Simulation summary

When the (010) orthorhombic Sr$_3$InAlSi$_2$ surface [No. 44] (7.2 Å film) is calculated with HSE12s (remark: doubtful), the average DOS within approximately ±0.2 eV of the Fermi level is 0.509 states/eV per atom.
When a neutral germanium-site vacancy (next to 1 Ge, 2 Si and 1 Sn) in orthorhombic ordered Si$_{0.5}$Ge$_{0.375}$Sn$_{0.125}$ [No. 35] (32-atom cell) is calculated with BEEF-vdW, the computed HOMO-LUMO energy gap ΔE$_{HL}$ is 0.000 eV.
When the (110) surface of MgSc2Zn [Fm-3m] (9.7 Å film) is calculated with BEEF-vdW, the average DOS within approximately ±0.2 eV of the Fermi level is 1.160 states/eV per atom.
We ran SOGGA on Si substituting for Te (3-fold site) in beta-As2Te3 [R-3m] (1 in 21) and found that its computed HOMO-LUMO energy gap ΔE$_{HL}$ is 0.000 eV.
We ran DFT-r2SCAN on a neutral sulfur interstitial in rhombohedral Cu$_2$Cr$_3$SbS$_8$ [No. 166] (28-atom cell, from the pure elements) and found that its defect formation energy is 2.54 eV.
We ran DFT-r2SCAN on wurtzite indium nitride and found that its cell parameter a is 3.551 angstrom and its lattice constant c is 5.728 angstrom. Experimentally, it has a = 3.54, c = 5.705 Å (hexagonal).
We ran AM05 on In substituting for Zn (4-fold site) in CaZn3Al [I4mm] (1 in 15) (remark: doubtful: it includes the strain energy of another functional's geometry) and found that its substitution energy is -0.17 eV.
When gallium substituting for silicon in orthorhombic zinc metasilicate [No. 72] (1 in 8) is calculated with DFT-PBEsol (remark: doubtful: the moment doesn't fit the electron count, so bands are partly filled on this k-mesh), the computed widest gap in the density of states around E$_F$ is 3.327 eV and the computed HOMO-LUMO energy gap ΔE$_{HL}$ is 0.000 eV.
We ran DFT-r2SCAN on arsenic substituting for selenium (next to 4 Zn) in orthorhombic MgZn$_2$SSe$_2$ [No. 44] (1 in 10) and found that its cell spin magnetic moment is 1 Bohr magnetons and its largest on-site spin moment is 0.278 Bohr magnetons.
We ran rev-vdW-DF2 on a neutral potassium-site vacancy (6-fold site) in triclinic K$_2$SnSeTe [No. 2] (30-atom cell) and found that its computed widest gap in the density of states around E$_F$ is 0.885 eV and its computed HOMO-LUMO energy gap ΔE$_{HL}$ is 0.000 eV.
When cubic YPo [No. 225] is calculated with vdW-DF2, the average DOS within approximately ±0.4 eV of the Fermi level is 0.720 states/eV per atom.
When a neutral carbon-on-bromine antisite defect in monoclinic Ba$_2$CN$_2$BrI [No. 8] (28-atom cell) is calculated with HSEsol, the computed widest gap in the density of states around E$_F$ is 3.540 eV, the computed HOMO-LUMO energy gap ΔE$_{HL}$ is 3.540 eV, the cell spin magnetic moment is 3 Bohr magnetons and the largest on-site spin moment is 2.385 Bohr magnetons.
We ran DFT-r2SCAN on gallium substituting for germanium (site 2 of 2) in monoclinic SnGe$_2$SiSe$_8$ [No. 3] (1 in 8) (remark: doubtful: the moment doesn't fit the electron count, so bands are partly filled on this k-mesh) and found that its cell spin magnetic moment is 0.803 Bohr magnetons and its largest on-site spin moment is 0.095 Bohr magnetons.
We ran OFR2 on hafnium substituting for zirconium in tetragonal zirconium monosulfide [No. 129] (1 in 16) and found that its average DOS within approximately ±0.4 eV of the Fermi level is 0.601 states/eV per atom.
When rhombohedral CsAcSSe [No. 160] is calculated with DFT-HSE06, the computed lowest direct bandgap is 3.710 eV.
When a neutral oxygen-site vacancy (site 2 of 5) in triclinic ZnFePO$_5$ [No. 2] (32-atom cell) is calculated with HISS, the computed widest gap in the density of states around E$_F$ is 2.935 eV, the computed HOMO-LUMO energy gap ΔE$_{HL}$ is 2.935 eV, the cell spin magnetic moment is 0.000 Bohr magnetons and the largest on-site spin moment is 4.169 Bohr magnetons.
We ran HSE12s on the (100) tetragonal Ti$_6$C$_2$N surface [No. 136] (9.9 Å film) and found that its computed band gap is 0.00 eV.
We ran DFT-PBEsol on a neutral Pd-on-Ni antisite (site 5 of 5) in CoPdNi5 [I4mm] (35-atom cell) and found that its mean outward displacement of first-shell atoms from the defect site is 0.049 angstrom and its largest displacement of a host atom is 0.063 angstrom.
When silicon substituting for arsenic (site 1 of 2) in triclinic In$_3$Ga$_3$P$_4$As$_2$ [No. 1] (1 in 6) is calculated with BEEF-vdW (remark: doubtful: it includes the strain energy of another functional's geometry), the substitution energy is 1.48 eV.
We ran OFR2 on rhombohedral CaCu$_3$S$_3$ [No. 148] and found that its average DOS within approximately ±0.4 eV of the Fermi level is 0.658 states/eV per atom.
We ran HISS on the (11$\bar{2}$0) rhombohedral GaAl$_4$AsSb$_4$ surface [No. 160] (6.4 Å film) and found that its valence band maximum below the vacuum level is 5.57 eV.
We ran DFT-r2SCAN on a neutral Sr interstitial in Sr4RuGaO8 [Cmmm] (28-atom cell) (remark: not the ground state) and found that its largest displacement of a host atom is 0.441 angstrom.
We ran r2SCAN+D3(BJ) on the (110) surface of Na3BiO4 [P2/c] (8.5 Å film) (remark: doubtful: the cell's symmetry or starting geometry may have kept it from a lower structure) and found that its EA is 4.33 eV.
We ran DFT-PBEsol on a neutral palladium-on-hafnium antisite defect (14-fold site) in cubic Hf$_2$Pd [No. 227] (24-atom cell) and found that its average DOS within approximately ±0.4 eV of the Fermi level is 1.030 states/eV per atom.
We ran DFT-r2SCAN on the (100) surface of SrMg2InSn [I4mm] (7.0 Å film) and found that its work function Φ is 3.55 eV.
When Cd4AlGa3As4S4 [R3m] is calculated with DFT-HSE06, the energy of mixing ΔE$_{mix}$ (reference states: CdGaAsS and CdAlAsS, both in space group R3m) is 0.521 meV/atom.
When a neutral Ga vacancy (site 1 of 3) in Ba2Pd3Ga4Sn [C222] (30-atom cell) is calculated with DFT-PBEsol, the average DOS within approximately ±0.4 eV of the Fermi level is 0.510 states/eV per atom.
We ran DFT-PBEsol on the (001) monoclinic PtNiZn$_3$ surface [No. 15] (8.6 Å film) and found that its work function Φ is 4.87 eV.
We ran r2SCAN+rVV10 on the (001) surface of MnTiF6 [Fm-3m] (7.9 Å film) and found that its largest on-site spin moment is 4.317 Bohr magnetons.
We ran rSCAN on tetragonal digallium pentatelluride [No. 87] and found that its computed band gap is 1.24 eV. Experimentally, Ga2Te5 (I4/m) has a smallest direct gap of 1.36 eV (film, optical absorption corrected for scattering).
When iron substituting for gallium in chromium gallium carbide MAX phase (1 in 8) is calculated with MVS, the average DOS within approximately ±0.4 eV of the Fermi level is 0.726 states/eV per atom, the spin polarization near the Fermi level is 25.09 %, the cell spin magnetic moment is 14.93 Bohr magnetons and the largest on-site spin moment is 3.102 Bohr magnetons.
When the (010) monoclinic Cu$_2$HfS$_3$ surface [No. 11] (7.3 Å film) is calculated with HISS, the valence band maximum below the vacuum level is 6.21 eV.